Computed values

In the lab, Sb (Pm-3m) shows a volume of 31.55 Å³/atom (diffraction).
Task: estimate the WC result for antimony (Sb) (space group Pm-3m, no. 221).
Answer: V/N 28.8 Å³ per atom

Task: estimate the LDA result for In2Au4SbBi (space group Fmmm).
Answer: calculated E_gap 0.00 eV

Q: What does r²SCAN give for A15 V3Sb (space group Pm-3n)?
A: The ΔE_f is -0.27 eV per atom.

Q: What does r²SCAN give for GaScY2N4 (space group Cmmm, no. 65)?
A: The aggregate shear-wave velocity V_S is 4.238 km/s and the elastic Debye temperature θ_D is 597.3 K.

Task: estimate the r²SCAN result for Ti2Hf4SiGe3 (space group Amm2, no. 38) (-2.4% [100] uniaxial strain).
Answer: calculated E_gap 0.00 eV

Task: estimate the HLE17 result for TaAlCa2O6 (space group Fm-3m, no. 225).
Answer: electron effective mass m* 0.98 m_0

Task: estimate the r²SCAN result for GaB2As2Sb (space group Imm2, no. 44).
Answer: length of lattice vector a 3.639 Å, lattice constant b 11.20 Å, lattice constant c 5.260 Å, crystallographic density D_x 5.621 g cm⁻³, average nearest-neighbor distance 2.180 Å and minimum first-shell distance around B 2.087 Å

Task: estimate the GGA-PBEsol result for Sc5In3 (space group C2/m).
Answer: calculated E_gap 0.00 eV

Task: estimate the GGA-PBEsol result for Sr2CdPBi (space group Cmc2_1, no. 36).
Answer: V/N 29.7 Å³ per atom

Task: estimate the TPSS result for InCuAuZr (space group F-43m, no. 216).
Answer: DOS within ~0.2 eV of E_F 0.374 states/eV per atom

Task: estimate the HSEsol result for Ta2SrBa3O9 (space group P-3m1, no. 164).
Answer: calculated E_gap 4.91 eV

Task: estimate the GGA-PBEsol result for Ga4Ta2Sc (space group I4/mmm, no. 139).
Answer: single-crystal elastic constant C33 268.3 GPa, single-crystal elastic constant C44 74.11 GPa, Poisson's ratio from the Hill-averaged bulk and shear moduli 0.258, longitudinal wave velocity of the polycrystalline aggregate 5.037 km/s, aggregate shear-wave velocity V_S 2.879 km/s and elastic Debye temperature θ_D 371.5 K